Computed values

Task: estimate the r2SCAN meta-GGA result for wurtzite ZnTe (P6$_3$mc).
Answer: cell volume per atom 28.6 Å³/atom
In experiments on ZnTe (P63mc), the volume is 27.59 Å³/atom (diffraction).

Q: What does r2SCAN meta-GGA give for Sc$_2$InN (P6$_3$/mmc)?
A: The cell volume per atom is 17.1 Å³/atom.

Q: What does r2SCAN+rVV10 give for Rb$_4$ZrSe$_4$ (P4$_2$/nmc)?
A: The cell volume per atom is 37.9 Å³/atom.

Q: What does r2SCAN meta-GGA give for rock-salt CsF (Fm-3m)?
A: The cell volume per atom is 27.1 Å³/atom.
Measurements on CsF (Fm-3m) find a volume of 27.11 Å³/atom (diffraction).

Task: estimate the r2SCAN meta-GGA result for MnRu6Si5 (Cmmm).
Answer: cell volume per atom 12.5 Å³/atom

Task: estimate the HSE06 hybrid DFT result for Ba$_8$Zr$_3$Sb$_4$O$_{24}$ (P-3m1).
Answer: cell volume per atom 14.5 Å³/atom

Task: estimate the r2SCAN meta-GGA result for Ti3N2 (R-3c).
Answer: cell volume per atom 11.1 Å³/atom

Q: What does r2SCAN meta-GGA give for Ti$_{16}$OsC$_8$As$_7$ (P-6m2)?
A: The cell volume per atom is 13.2 Å³/atom.

Task: estimate the r2SCAN meta-GGA result for LaAuO2 (R-3m).
Answer: cell volume per atom 19.4 Å³/atom

Task: estimate the HSE06 hybrid DFT result for zircon-type NdCrO$_4$.
Answer: cell volume per atom 14.3 Å³/atom
Experiment gives it a volume of 14.26 Å³/atom (diffraction).

Task: estimate the r2SCAN+D4 result for VSe$_5$ (Cmcm).
Answer: cell volume per atom 24.1 Å³/atom

Q: What does r2SCAN meta-GGA give for NbRuB (Pmma)?
A: The cell volume per atom is 12.2 Å³/atom.